alpha-iron, under biaxial strain of +3% in the (110) plane / OFR2 / calculated band gap Eg 0.00 eV [observed: unstrained Fe (Im-3m): band gap 0 eV (a metal, no gap)]
Cu6SiGe in Pmm2, No. 25, -3% [100] uniaxial strain / BEEF-vdW / calculated band gap Eg 0.00 eV
Hf2Zr4MnSn2 in Amm2, No. 38 / HSE06 / calculated band gap Eg 0.00 eV
Ga3AlAsBi3 in Pmm2 / LDA / calculated band gap Eg 0.00 eV
SrAuO2 in C2/m, No. 12, -1.5% [010] uniaxial strain / GW (G₀W₀@LDA) / calculated band gap Eg 3.07 eV
CsSiH in P21/m / HSE03 / calculated band gap Eg 0.75 eV
GeF4 (germanium(IV) fluoride) in C2/c, No. 15 / HSE06+D3 / calculated band gap Eg 8.31 eV
CsFe2As2 in I4/mmm, No. 139 / r²SCAN / calculated band gap Eg 0.00 eV [observed: band gap 0 eV (122-type iron pnictide, metallic, no gap)]
AuHg2GaS4 in I-42m, No. 121 / N12-SX / calculated band gap Eg 0.46 eV
Rb2MnBr4 in Fmmm, No. 69, +2% [001] uniaxial strain / B1WC / calculated band gap Eg 4.38 eV
BaSe2S in P-421m / M06-SX / calculated band gap Eg 2.32 eV
Fe5CoPd2Ni2 in P4/mmm, No. 123, under biaxial strain of -2% in the (001) plane / PBEsol / calculated band gap Eg 0.00 eV
W2CrSe4Te2 in P3m1, No. 156, at p = 6 GPa / r2SCAN+rVV10 / calculated band gap Eg 0.71 eV
ZrSi3CGe3 in P3m1, No. 156 / GFN1-xTB (tight binding) / calculated band gap Eg 0.37 eV
Mo2IrAg2Pt3 in Pmm2, No. 25, -1% [001] uniaxial strain / HSE06 / calculated band gap Eg 0.00 eV
BaSrNiSbO6 in F-43m, No. 216, under biaxial strain of +2% in the (001) plane / BLYP / calculated band gap Eg 0.00 eV